Crystal & Symmetry & System & lab value & Theory & Remark & Maximum zone-center phonon frequency (no LO-TO splitting) [cm-1] \\
\hline
beta-Ge3N4 & P63/m, #176 & biaxially strained by -3.6% in the (0001) plane & unstrained Ge3N4 (Fd-3m): highest zone-centre phonon 856 cm⁻¹ (powder, Raman spectroscopy) & DFT-r2SCAN & without LO-TO splitting & 977 \\
ZrMoN2 & P-6m2 & - & - & vdW-DF-cx & without LO-TO splitting & 622 \\
AgCl & P63mc, #186 & - & AgCl (Fm-3m): highest zone-centre phonon 105 cm⁻¹ (290 K, far-infrared reflection) & GFN1-xTB (tight binding) & without LO-TO splitting & 225 \\
cubic WO3 & - & - & - & LAK & without LO-TO splitting & 588 \\
MgZn2Te3 & Imm2, #44 & (001) plane strained biaxially by +3%, remaining dimensions unchanged & - & DFT-PBEsol & without LO-TO splitting & 236 \\
VFe2Al & Fm-3m, #225 & biaxially strained by +1% in the (110) plane & - & WC & without LO-TO splitting & 395 \\
InN & - & (11-20) plane strained biaxially by -2.25%, remaining dimensions unchanged & InN (F-43m): highest zone-centre phonon 457 cm⁻¹ (film, Raman scattering) & MACE-MPA-0 (machine-learned potential) & without LO-TO splitting & 578 \\
BaSrZr2O6 & Amm2 & - & - & rigid-ion Morse (force field) & doubtful; without LO-TO splitting & 871 \\